DFT results

ScGaAlN<sub>3</sub> (Imm2, No. 44) by GGA-PBEsol -> volume 9.7 Å³ per atom
CoCuAl<sub>2</sub> (P4/mmm, No. 123) by r²SCAN -> volume 12.2 Å³ per atom
Ca<sub>4</sub>Zr<sub>4</sub>S<sub>11</sub>O (P1, No. 1) by SevenNet-l3i5 (machine-learned potential) -> volume 21.8 Å³ per atom
VSi (Amm2, No. 38) by CHGNet 0.3.0 (machine-learned potential) (remark: doubtful: it relaxed to a cell whose proportions differ from the given one's by over 8%) -> volume 13.5 Å³ per atom
Sc<sub>2</sub>InAl<sub>2</sub>N<sub>5</sub> (C2/m, No. 12) by GGA-PBE -> volume 10.7 Å³ per atom
Nb<sub>3</sub>Sb (Pm-3n, No. 223) by MACE-MPA-0 (machine-learned potential) -> volume 18.8 Å³ per atom; vs experimental value: volume 18.24 Å³/atom (diffraction)
Ga<sub>2</sub>AlSb<sub>3</sub> (P3m1, No. 156) by GGA-PBE -> volume 30.1 Å³ per atom
RuNiGaAl (P4mm, No. 99) by PET-OMat-S (machine-learned potential) -> volume 13.0 Å³ per atom
Mg<sub>3</sub>In<sub>2</sub>SiO<sub>8</sub> (Cm, No. 8) by SevenNet-0 (machine-learned potential) -> volume 11.8 Å³ per atom
rutile SnO2 (P42/mnm) by r²SCAN -> volume 12.1 Å³ per atom; vs experimental value: volume 11.92 Å³/atom (diffraction)
Co<sub>2</sub>AlO<sub>4</sub> (Fd-3m, No. 227) by MACE-MPA-0 (machine-learned potential) -> volume 10.1 Å³ per atom
Zn<sub>3</sub>Al<sub>2</sub>N<sub>4</sub> (C2/c, No. 15) by r²SCAN -> volume 13.8 Å³ per atom
BaSrCu<sub>4</sub>O<sub>4</sub> (I-4m2, No. 119) by GGA-PBE -> volume 16.1 Å³ per atom
beta-MnB by GGA-PBE -> volume 8.4 Å³ per atom; vs experimental value: volume 8.58 Å³/atom (diffraction)
Ti<sub>3</sub>SnSi<sub>4</sub>S<sub>16</sub> (I-4m2, No. 119) by PET-MAD-S 1.6+D3(BJ) (machine-learned potential) -> volume 22.5 Å³ per atom
Ba<sub>2</sub>ZrTiO<sub>6</sub> (P4mm, No. 99) by PBEsol+U -> volume 13.8 Å³ per atom
TaNbP2O10 (P4mm) by GGA-PBE -> volume 12.4 Å³ per atom
TaWS<sub>4</sub> (Pmma, No. 51) by PBE+D3(BJ) -> volume 18.1 Å³ per atom
Ga2PN (P3m1) by PET-OMAD-S (machine-learned potential) -> volume 15.5 Å³ per atom
tetragonal TlSe by rev-vdW-DF2 -> volume 29.4 Å³ per atom; vs experimental value: volume 28.02 Å³/atom (diffraction)
TiWCN (P3m1) by LDA -> volume 9.8 Å³ per atom
W<sub>2</sub>HfSnS<sub>8</sub> (C2/m, No. 12) by PET-OMAD-S (machine-learned potential) -> volume 20.7 Å³ per atom
Co<sub>3</sub>Au (Pm-3m, No. 221) by SevenNet-0 (machine-learned potential) -> volume 12.8 Å³ per atom
Sr<sub>2</sub>CdSi<sub>2</sub>O<sub>7</sub> (P-42<sub>1</sub>m, No. 113) by GGA-PBEsol -> volume 14.8 Å³ per atom
CoNiSi<sub>4</sub> (R-3m, No. 166) by LDA -> volume 12.5 Å³ per atom
In<sub>4</sub>AsP<sub>3</sub> (P-43m, No. 215) by MACE-MPA-0 (machine-learned potential) -> volume 27.4 Å³ per atom
antifluorite Li<sub>2</sub>Se (Fm-3m, No. 225) by PBE+D3 -> volume 17.2 Å³ per atom; vs experimental value: volume 18.05 Å³/atom (diffraction)
FeCo<sub>3</sub> (Fm-3m, No. 225) by MEAM (force field) -> volume 11.3 Å³ per atom
ZrTi<sub>2</sub>N<sub>3</sub> (Immm, No. 71) by GGA-PBEsol -> volume 10.2 Å³ per atom
L12 Ag<sub>3</sub>Mg by GGA-PBE -> volume 18.0 Å³ per atom; vs experimental value: volume 17.34 Å³/atom (diffraction)
Hf<sub>2</sub>TiCN<sub>2</sub> (I4/mmm, No. 139) by r2SCAN+SOC -> volume 11.3 Å³ per atom
LiGe2N3 (Cmc21) by r²SCAN -> volume 11.2 Å³ per atom